Compound & Symmetry & Method & Volume [Å³ per atom] & observed \\
\hline
BaHf3O24V8 & P-1 & hybrid DFT (HSE06) & 14.3 & - \\
Y4Rh3Pt9 & R-3m & DFT (r2SCAN) & 18.0 & - \\
K2Ca2YCu4Sn4 & R-3m & r2SCAN+rVV10 & 27.9 & - \\
Ir7TlW2 & I4/mmm & DFT (r2SCAN) & 16.4 & - \\
Zn8In2O11 & Immm & DFT (r2SCAN) & 11.8 & - \\
CaInSe8Y3Zn & Pmn2_1 & r2SCAN+rVV10 & 28.1 & - \\
BaO3Ru & Pmn2_1 & r2SCANh & 14.7 & BaO3Ru (R-3m): volume = 13.78 Å³/atom (diffraction) \\
alpha-Gd2S3 & - & DFT (r2SCAN) & 22.2 & volume = 22.06 Å³/atom (293 K, diffraction) \\
Cs3CuF12Pb4 & Immm & hybrid DFT (HSE06) & 21.1 & - \\
HfSi & Cmcm & DFT-PBEsol & 16.6 & HfSi (Pnma): volume = 16.97 Å³/atom (diffraction) \\
Al3BaSi & P4/mmm & DFT (r2SCAN) & 23.1 & - \\
ordered Hg0.5Zn0.5Cl2 & I222 & r2SCAN+rVV10 & 26.4 & - \\
Cu4MnNi15 & P-1 & DFT (r2SCAN) & 10.8 & - \\
AsBaInTe & P2_1/c & r2SCAN+rVV10 & 33.5 & - \\
BBiO3 & P2_13 & DFT (r2SCAN) & 13.5 & BBiO3 (P21/c): volume = 13.07 Å³/atom (diffraction) \\
Hf15MoGe16 & Cm & DFT (r2SCAN) & 18.0 & - \\